{"formula": "Sc2MnS3", "sg": "Immm", "xc": "revPBE", "remark": "not the ground state; doubtful: it includes the strain energy of another functional's geometry", "ΔE_f [eV per atom]": -1.34}
{"formula": "CdHgIn2Al2O8", "sg": "Pm", "xc": "PW91", "remark": "doubtful: it includes the strain energy of another functional's geometry", "ΔE_f [eV per atom]": -1.77}
{"formula": "ScGaO3", "sg": "R3c", "xc": "LDA", "remark": "doubtful: it includes the strain energy of another functional's geometry", "ΔE_f [eV per atom]": -3.01}
{"formula": "AlH3 (aluminum hydride)", "sg": "Pnnm", "expt.": "formation enthalpy = -7.1 kJ/mol (powder, DSC)", "xc": "PBE", "remark": "doubtful: it includes the strain energy of another functional's geometry", "ΔE_f [eV per atom]": 0.00}
{"formula": "In6AlGaP2Sb6", "sg": "Imm2", "xc": "r2SCAN", "ΔE_f [eV per atom]": -0.25}
{"formula": "In2CS", "sg": "P3m1", "xc": "r²SCAN+SOC", "remark": "doubtful: it includes the strain energy of another functional's geometry", "ΔE_f [eV per atom]": 0.09}
{"formula": "ordered In0.4Ga0.6P", "sg": "R3m", "xc": "LDA", "remark": "doubtful: it includes the strain energy of another functional's geometry", "ΔE_f [eV per atom]": -0.29}
{"formula": "TaMoN2", "sg": "P-3m1", "xc": "MACE-MPA-0 (machine-learned potential)", "ΔE_f [eV per atom]": -0.66}
{"formula": "monoclinic indium monoselenide", "expt.": "InSe (R3m): formation enthalpy = -118 kJ/mol (at 298 K)", "xc": "PBE+D3(BJ)", "ΔE_f [eV per atom]": -0.49}
{"formula": "In3GaN3As", "sg": "Pm", "xc": "WC", "ΔE_f [eV per atom]": -0.04}
{"formula": "CuAu-type NaBi", "expt.": "formation enthalpy = -15.6 kcal/mol, or -0.338 eV/atom (298 K)", "xc": "PBEsol", "ΔE_f [eV per atom]": -0.31}
{"formula": "HfZrTiGeO8", "sg": "P222", "xc": "r2SCAN", "ΔE_f [eV per atom]": -3.22}
{"formula": "Ba2SrHf3O9", "sg": "Cmmm", "xc": "PBEsol", "ΔE_f [eV per atom]": -3.50}
{"formula": "MgZnSSe", "sg": "P3m1", "xc": "r2SCAN", "remark": "doubtful: it includes the strain energy of another functional's geometry", "ΔE_f [eV per atom]": -1.24}
{"formula": "CrMoO6", "sg": "P21/m", "xc": "PBE", "remark": "doubtful: it includes the strain energy of another functional's geometry", "ΔE_f [eV per atom]": -1.66}
{"formula": "Li4Mg4AsP3", "sg": "P-43m", "xc": "PBEsol", "ΔE_f [eV per atom]": -0.76}
{"formula": "ZrSnS2Se2", "sg": "Pm", "case": "nanosheet, 1L", "xc": "rev-vdW-DF2", "ΔE_f [eV per atom]": -0.84}
{"formula": "FeB-type hafnium monosilicide", "expt.": "formation enthalpy = -0.737 eV/atom (298 K, listed as formation energy)", "xc": "LDA", "remark": "doubtful: it includes the strain energy of another functional's geometry", "ΔE_f [eV per atom]": -0.89}
{"formula": "Cs4NF", "sg": "C2/m", "xc": "PBE", "ΔE_f [eV per atom]": -0.55}
{"formula": "Ti6MoWC2N2", "sg": "C2", "xc": "r2SCAN", "ΔE_f [eV per atom]": -0.92}
{"formula": "AlGaPAs", "sg": "Pm", "xc": "PET-OMAD-S (machine-learned potential)", "ΔE_f [eV per atom]": -0.42}
{"formula": "CdZnTe2", "sg": "P3m1", "xc": "PBEsol", "ΔE_f [eV per atom]": -0.37}
{"formula": "SnGe2SeTe2", "sg": "P3m1", "xc": "PET-MAD-S 1.6 (machine-learned potential)", "ΔE_f [eV per atom]": -0.16}
{"formula": "In2Ga2SSe3", "sg": "Cm", "xc": "PBE+D3(BJ)", "ΔE_f [eV per atom]": -0.55}